DFT results

- Ba2LaCu2VO8 (space group P4/mmm): PBE (remark: doubtful: it includes the strain energy of another functional's geometry) formation energy -2.28 eV per atom
- ordered HfW0.5Mo0.5N2 (space group #99): PET-OMat-S (machine-learned potential) volume 10.9 Å^3/atom
- ordered SnSe0.5S1.5, ultrathin sheet, both in-plane lattice constants changed by +3%: HSE06@PBE calculated min. direct gap 2.042 eV
- WMo3S8 (space group Imm2), +0.75% uniaxial strain along [100]: PET-OMat-S+D3(BJ) (machine-learned potential) energy relative to the unstrained structure 0.622 meV per atom, axial stress under uniaxial loading (tensile positive) 1.486 GPa
- wurtzite CdTe (space group #186), (0001) in-plane biaxial strain of +1.6%: WC min. optical phonon freq. at Γ (imag. as negative) 24.17 1/cm
- SrZn2Ge2 (space group I4/mmm), at 1.5 GPa: PBE volume 20.5 Å^3/atom
- vanadium molybdenum nitride (V5MoN6) (space group #187): r2SCAN calculated energy band gap 0.00 eV
- Fe2BSb (space group #4), (001) in-plane biaxial strain of +0.75%: r2SCAN DOS within ~0.2 eV of EF 0.440 states/eV per atom, spin polarization around the Fermi energy -42.89 %, largest local spin magnetic moment μ_spin 2.643 Bohr magnetons
- Li2PbNSb (space group #123): PBE B0 54 GPa
- ordered In0.5Ga0.25Al0.25N (space group #25): optB88-vdW (remark: doubtful: it includes the strain energy of another functional's geometry) formation energy -0.33 eV per atom
- SnSi5C6 (space group #8), (001) in-plane biaxial strain of -3%: GFN1-xTB (tight binding) direction-averaged hole mass mh (harmonic mean) 0.792 m₀, energy relative to the unstrained structure 31.53 meV per atom, mean in-plane normal stress in the tension-positive convention -15.24 GPa
- Mo2Te3S, sheet, +2.4% biaxial strain in its plane: r2SCAN+SOC calculated min. direct gap 0.859 eV
- PtCuAl intermetallic (space group #156): EAM (force field) (remark: doubtful: it relaxed to a cell whose proportions differ from the given one's by over 8%) volume 14.0 Å^3/atom
- manganese platinum antimonide (MnPtSb) (space group #216): LDA DOS within ~0.2 eV of EF 0.248 states/eV per atom, Fermi velocity averaged over the Fermi surface 8.014 10⁵ m/s, spin polarization around the Fermi energy 98.46 %, largest local spin magnetic moment μ_spin 3.678 Bohr magnetons; vs expt.: ordered moment 4.02 μB (half-Heusler, for Mn, spin moment only, XMCD sum rules)
- cobalt sulfide (Co9S8) (space group #225), (001) in-plane biaxial strain of -1%: PET-OMAD-S (machine-learned potential) volume 13.0 Å^3/atom; vs expt.: unstrained Co9S8 (Fm-3m): volume 14.39 Å³/atom (diffraction)
- magnesium vanadium oxide (MgV2O4) (space group #141): PBEsol net spin moment 0.00 μB per atom